{"formula": "β-quartz-type beryllium fluoride", "xc": "LDA", "theoretical band gap [eV]": 7.82}
{"formula": "AgNO2 (silver nitrite)", "sg": "Imm2", "xc": "PBEsol+D3", "theoretical band gap [eV]": 0.93}
{"formula": "SnF4 (tin(IV) fluoride)", "sg": "I4/mmm", "case": "under biaxial strain of +1.6% in the (001) plane", "xc": "PBEsol", "theoretical band gap [eV]": 3.21}
{"formula": "AgCd2CCl", "sg": "P4/mmm", "case": "+2.25% shear strain between [100] and [001]", "xc": "B3LYP", "theoretical band gap [eV]": 1.91}
{"formula": "Na2Cu4S3", "sg": "C2/m", "case": "under biaxial strain of -1.2% in the (010) plane", "xc": "r2SCAN", "theoretical band gap [eV]": 0.21}
{"formula": "ordered PtGe0.5Si0.5", "sg": "Pmn2_1", "case": "under biaxial strain of -3% in the (001) plane", "xc": "PBE", "theoretical band gap [eV]": 0.00}
{"formula": "In2AlAs3", "sg": "P3m1", "xc": "HSE06+D3(BJ)", "theoretical band gap [eV]": 0.76}
{"formula": "W3ReS2Se6", "sg": "Pm", "case": "ε_biax = +1.5% in the (001) plane, all other strains zero", "xc": "GFN1-xTB (tight binding)", "theoretical band gap [eV]": 0.00}
{"formula": "ordered Na0.5Li0.5Se", "sg": "P6_3/mmc", "xc": "LAK", "theoretical band gap [eV]": 1.15}
{"formula": "YInGa2O6", "sg": "P-3m1", "case": "under biaxial strain of -1.5% in the (0001) plane", "xc": "HSE06@PBE", "theoretical band gap [eV]": 3.60}
{"formula": "NiCoO2", "sg": "R-3m", "case": "with the lattice vectors of PtCoO2", "xc": "PBEsol", "theoretical band gap [eV]": 0.00}
{"formula": "TiO2 (titanium dioxide)", "sg": "P6_222", "case": "at a pressure of 6 GPa", "measured": "TiO2 (phase not stated) at ambient pressure: band gap 3.0 eV (bulk)", "xc": "optB88-vdW", "theoretical band gap [eV]": 3.57}
{"formula": "ordered BaZr0.5Ti0.5O3", "sg": "Amm2", "case": "under biaxial strain of +1% in the (001) plane", "measured": "unstrained BaZr0.5Ti0.5O3 (alloy, Pm-3m): band gap 3.3 eV (diffuse reflectance)", "xc": "PBE", "theoretical band gap [eV]": 2.74}
{"formula": "AgBiO2", "sg": "R-3m", "xc": "LDA", "theoretical band gap [eV]": 0.84}
{"formula": "HgPSe3", "sg": "C2/m", "case": "under biaxial strain of +2% in the (001) plane", "xc": "PBE+D3(BJ)", "theoretical band gap [eV]": 0.00}
{"formula": "ZrGeO4 (zirconium germanate)", "sg": "P-4m2", "xc": "HSE06", "theoretical band gap [eV]": 2.38}
{"formula": "MgCdZnS3", "sg": "P3m1", "xc": "HSE06@PBE", "theoretical band gap [eV]": 2.56}
{"formula": "zincblende manganese mononitride", "case": "under biaxial strain of +2% in the (110) plane", "xc": "PBEsol", "theoretical band gap [eV]": 0.00}
{"formula": "Zn3FeBr8", "case": "sheet", "xc": "LDA", "theoretical band gap [eV]": 0.00}
{"formula": "Ga4Sb3Bi", "sg": "Cm", "xc": "PBE+D3", "theoretical band gap [eV]": 0.00}
{"formula": "NaMo6Se8", "sg": "R-3", "case": "under biaxial strain of +2.4% in the (0001) plane", "xc": "PBEsol", "theoretical band gap [eV]": 0.00}
{"formula": "Al3PAs2", "sg": "I-4m2", "case": "uniaxial strain ∥ [100]: -2.25%, transverse dimensions constant", "xc": "GW (G0W0 from PBE)", "theoretical band gap [eV]": 1.98}
{"formula": "LaLuO3 (lanthanum lutetium oxide)", "sg": "P3m1", "case": "+0.8% axial strain in the [0001] direction", "measured": "LaLuO3 (Pnma): optical gap 5.6 eV (at an unstated temperature, on a single crystal)", "xc": "HSE06@PBE", "theoretical band gap [eV]": 5.98}
{"formula": "ordered In0.5Al0.5Sb", "sg": "P3m1", "xc": "HSE06@PBE", "theoretical band gap [eV]": 0.99}